DFT results

* ThTi2O6 [C2/m]: DFT (r2SCAN) V/N 12.9 A^3/atom [expt.: volume = 12.84 Å³/atom (diffraction)]
* AgGaHg2Te4 [I-42m]: r2SCAN+rVV10 V/N 32.4 A^3/atom
* Ga5O12Yb3 garnet: HSE06+D3 V/N 11.1 A^3/atom
* AgDyTe2 [P-421m]: hybrid DFT (HSE06) V/N 29.7 A^3/atom
* Ge3Pt5Y2 [C2/c], no spin: DFT (r2SCAN) V/N 18.1 A^3/atom
* Pr2NCl3 [Ibam]: r2SCAN+rVV10 V/N 23.7 A^3/atom
* TaW5 [Cmmm]: revTPSS V/N 15.9 A^3/atom
* AsCa8Fe8La8O48Sn7 [P1]: r2SCAN+U V/N 12.4 A^3/atom